Computed values

compound, space group, system, experimental value, method, remark, largest local spin magnetic moment μ_spin [μ_B]
Si20C19Br, P3m1, -, -, DFT (r2SCAN), -, 0.163
CrIrO8Sc2, "Cmmm, No. 65", -, -, HISS, -, 1.128
RuAgCu2, -, "(11-20) film, about 8 Å thick", -, hybrid DFT (HSE06), doubtful, 1.438
GeCu2O4, C2/c, -, "GeCu2O4 (I41/amd): ordered moment = 0.89 μB (for Cu, 2 K, neutron powder diffraction)", rev-vdW-DF2, -, 0.545
CoF6Sn, "R-3, No. 148", -, -, DFT (PBEsol), -, 2.628
(0 0 1)-oriented Br4Cl2RuTl2 surface, "C2/m, No. 12", film thickness 11.7 Å, -, DFT (r2SCAN), -, 1.414
SrCuO6I, P312, "(11-20) surface, 10.3 Å film", -, DFT (r2SCAN), -, 0.818
Ba2O3Sr, "Fddd, No. 70", "point defect N_O (site 1 of 2), 1-in-12 replacement", -, vdW-DF-cx, "doubtful: differences from other cells or methods may come from unequal k-meshes, smearings or other settings", 0.718
beta-HgS, "F-43m, No. 216", "point defect Pb_Hg, doped with 3.7% lead", -, M06-2X, -, 0.054
(0001)-oriented 1T-Li2NiO2 surface, -, film thickness 9.9 Å, -, WC, -, 1.540
ordered ZnS0.75Te0.25, "R3m, No. 160", "point defect Va_Zn⁰ (site 1 of 4), simulation box of 32 atoms", -, DFT (LDA), -, 0.000
Co12P7Sc2, "P-6, No. 174", -, -, v2-sregTM, -, 0.871
(0 1 0)-oriented Cs4IrO4 surface, "C2/m, No. 12", film thickness 10.0 Å, -, hybrid DFT (HSE06), doubtful, 1.720
CuCrS2, R3m, "(11-20) surface, 5.2 Å film", -, DFT (PBEsol), -, 2.835
FeGeOSe, "Pca21, No. 29", "nanosheet, thickness 1 layer", -, rVV10, not the ground state, 3.248
K2MgSnTe4, "I-42m, No. 121", "point defect Va_Mg⁰, simulation box of 32 atoms", -, DFT (r2SCAN), -, 0.246
CrIn2MnO6, "P1, No. 1", -, -, MS-PBEl, -, 3.726
Ba2NbO6Tl, "R-3, No. 148", "point defect Rb_Ba, 1-in-8 replacement", -, DFT (PBEsol), -, 0.052
FeN3Pt3Ti6V2, "C2/m, No. 12", -, -, hybrid DFT (HSE06), -, 2.837
(1 0 0)-oriented O8Sc2V3 surface, "C2/m, No. 12", film thickness 5.0 Å, -, r2SCAN+rVV10, -, 1.354
KCdCO3F, P-6c2, "neutral Cd vacancy, 42-atom cell", -, optB88-vdW, -, 0.165
GdKS2, "R-3m, No. 166", -, -, PBEsol+U, -, 6.868
Ru2SiV, "P4/mmm, No. 123", -, -, hybrid DFT (HSE06), -, 1.206
FeIO6Sr, "P312, No. 149", -, -, mTASK, not the ground state, 4.296
CsMnTe2, "P-1, No. 2", -, -, DFT (PBEsol), -, 3.366
(1 1 0)-oriented O4SnV surface, "I41md, No. 109", film thickness 9.2 Å, -, hybrid DFT (HSE06), -, 0.944
(0 0 1)-oriented MnO5Se2 surface, "C2/c, No. 15", film thickness 7.6 Å, -, r2SCAN+rVV10, -, 4.396
(1 1 1)-oriented MoO2 surface, "Fm-3m, No. 225", film thickness 8.5 Å, -, r2SCAN+D3(BJ)-ATM, -, 1.429
TaMnFeSn, F-43m, "(110) surface, 8.6 Å film", -, r2SCAN+rVV10, -, 3.715
Ca2FeLaO6, "R-3, No. 148", "point defect Va_O⁰, simulation box of 40 atoms", -, DFT (r2SCAN), not the ground state, 3.138
Br6CrCs2In, "Fm-3m, No. 225", "point defect O_i⁰, simulation box of 30 atoms", -, DFT (r2SCAN), not the ground state; doubtful: two programs disagree under PBEsol, 3.648
MoMnAs, -, "(110) film, about 8 Å thick (on the ordered crystal's own axes)", -, DFT (r2SCAN), doubtful, 3.091